La2Ni2In in P4/mbm, (100) surface, 11.3 Å thin film by r²SCAN -> surface energy 1.12 J/m²
SnSi2Ge in Cm by r²SCAN (remark: doubtful: it includes the strain energy of another functional's geometry) -> energy of mixing from SnSi3 and SnGe3 in the R3m structure 12.31 meV/atom
baddeleyite titania, (100) surface, 9.4 Å thin film by rev-vdW-DF2 -> ionization energy 7.82 eV; vs measured: TiO2 (phase not stated): ionisation energy = 7.3 eV
Ag6SnSb in Pmm2, tin-site indium (InSn), 1 out of 4 by PBE -> density of states within about 0.4 eV of the Fermi level 0.278 states/eV per atom
Ta5As4 in I4/m, (110) surface, 20.8 Å film by PBE (remark: doubtful: it includes the strain energy of another functional's geometry) -> surface energy 1.00 J/m²
TaNbC2 in P4/mmm, (110) surface, 8.9 Å thin film by vdW-DF-cx -> work function 3.74 eV
CrB-type strontium monosilicide, (001) surface, 8.1 Å thin film by PBE -> density of states within about 0.2 eV of the Fermi level 0.655 states/eV per atom
tungsten diphosphide in Cmc2_1, (010) surface, 16.7 Å thin film by BLYP -> surface energy 0.96 J/m²
Cd4Se3S in P-43m, cadmium-site indium (InCd), 1 out of 16 by PBEsol (remark: doubtful) -> substitution energy 0.64 eV
MoCo3 in Pm-3m by PET-OMat-S (machine-learned potential) -> formation energy -0.01 eV per atom; vs measured: MoCo3 (P63/mmc): formation enthalpy = -21.2 kJ/mol, or -0.05493 eV/atom (298 K, solid-electrolyte emf data)
InAlP2 in P-4m2, (100) surface, 18.0 Å thin film by r²SCAN -> mean distance to the nearest neighbour 2.426 Å, distance between the film's outermost nuclei 16.77 Å, shortest distance between two atoms 2.320 Å
Li2BrCl in P4/mmm by r²SCAN -> bulk modulus 32 GPa